Computed values

Compound & Symmetry & System & Method & Remark & Result & experimental value \\
\hline
Cd$_4$HgSe$_5$ & No. 156 & - & DFT (PBE) & doubtful: it includes the strain energy of another functional's geometry & enthalpy of formation -0.54 eV per atom & - \\
rock-salt mercury telluride & No. 225 & at 0.5 gigapascals & MS2 & - & volume 26.6 Å3/atom & HgTe (F-43m) at ambient pressure: volume 33.50 Å³/atom (diffraction) \\
C15 CaPt$_2$ & No. 227 & - & DFT-LDA & - & D(E) averaged from about 0.2 eV below to about 0.2 eV above E$_F$ 0.702 states/eV per atom & - \\
fluorite-type cobalt disilicide & No. 225 & at 6 gigapascals & DFT-LDA & - & D(E) averaged from about 0.2 eV below to about 0.2 eV above E$_F$ 0.331 states/eV per atom; average Fermi velocity 7.621 10⁵ m/s & - \\
MnP & P63/mmc & - & DFT (PBEsol) & not the ground state & mass per unit volume 5.988 g/cm3; avg. NN distance r$_{NN}$ 2.285 Å; a-axis lattice constant 3.181 Å; length of lattice vector c 5.436 Å; ⟨d⟩ from the P site to its 6 NNs 2.285 Å & MnP (Pnma): density 5.776 g/cm³ (X-ray) \\
CoNiSi4 & R-3m & +2% biaxial strain in the (10-10) plane & PET-MAD-S 1.6 (machine-learned potential) & - & volume 13.0 Å3/atom & - \\
Cd$_4$S$_3$Se & No. 156 & - & r²SCAN+D3(BJ)-ATM & - & lowest optical phonon frequency at Γ (imaginary shown as negative) 29.32 cm-1 & - \\
In6Se7 & P21/m & - & r2SCAN meta-GGA & - & shortest In–neighbor distance in the first coordination shell 2.655 Å; longest In bond length in the first coordination shell 3.204 Å & - \\
MnFeCo$_2$ & No. 119 & at the lattice parameters of MnFePt$_2$ & DFT (PBEsol) & - & net spin moment 0.63 μ_B/atom & - \\
CeTi$_2$Sn$_2$Sb & No. 99 & - & DFT (PBEsol) & - & D(E) averaged from about 0.2 eV below to about 0.2 eV above E$_F$ 2.259 states/eV per atom; DOS spin polarization near E$_F$ 49.27 %; largest atomic spin magnetic moment 0.793 μ_B & - \\
Cu$_6$Zn & No. 166 & -1.5% (0001) biaxial strain & DFT (PBEsol) & - & D(E) averaged from about 0.2 eV below to about 0.2 eV above E$_F$ 0.280 states/eV per atom; E$_{strain}$ 5.410 meV per atom; direction-averaged in-plane stress σ$_{ip}$ (positive for tension) -4.721 GPa & - \\
La5Sb3 & P63/mcm & - & r2SCAN meta-GGA & - & enthalpy of formation -1.18 eV per atom & formation enthalpy -853.7 kJ/mol (300 K, direct-reaction isoperibol calorimetry) \\